Calculated properties

Q: What does DFT-LDA give for AuB (P-3m1) (fixed PtB cell)?
A: The electronic DOS in a window of about ±0.2 eV centered on the Fermi energy is 0.443 states/eV per atom and the average electron speed at the Fermi level is 6.485 10⁵ m/s.

Task: estimate the DFT (r2SCAN) result for Cd5HgTe6 (P31m).
Answer: hole effective mass (harmonic mean over directions) 0.203 mₑ

Q: What does MACE-MPA-0 (machine-learned potential) give for AgGaCl4 (I-4) (remark: without LO-TO splitting)?
A: The ω_max(Γ) is 334 cm^-1.

Q: What does PET-OMat-S (machine-learned potential) give for IrPt2Pd (P4/mmm) (fixed CoPt2Pd cell) (remark: without LO-TO splitting)?
A: The ω_max(Γ) is 218 cm^-1.

Task: estimate the DFT (r2SCAN) result for CdZn3S2Se2 (Amm2).
Answer: lowest Γ-point phonon frequency excluding acoustic modes (imaginary reported as negative) 42.71 cm^-1, ⟨ε∞⟩ 5.971 and directionally averaged long-wavelength refractive index 2.444

Q: What does hybrid DFT (HSE06) give for Dion–Jacobson phase CsSr2Nb3O10?
A: The calculated band-gap energy is 2.88 eV.

Q: What does DFT-LDA give for MgAl2Se4 (I-42m) (remark: without LO-TO splitting)?
A: The ω_max(Γ) is 417 cm^-1.

Task: estimate the DFT (r2SCAN) result for chalcopyrite cadmium tin phosphide (I-42d).
Answer: calculated direct gap Eg,dir 0.784 eV
As measured, CdSnP2 (I-42d) has a band gap of 1.17 eV.

Task: estimate the PET-OMat-S (machine-learned potential) result for BeZn2HgTe4 (P-42m) (remark: without LO-TO splitting).
Answer: ω_max(Γ) 400 cm^-1

Task: estimate the ωB97X result for Ba5AsP7 (Cm) (on the lattice of Ca5AsP7).
Answer: calculated band-gap energy 5.22 eV

Task: estimate the SevenNet-l3i5 (machine-learned potential) result for Cu3Nb2O8 (P-1) (remark: not the ground state).
Answer: cell volume per atom 12.2 Å³ per atom

Task: estimate the PET-OMat-S+D3(BJ) (machine-learned potential) result for AsTeS2 (P1) (remark: without LO-TO splitting).
Answer: ω_max(Γ) 348 cm^-1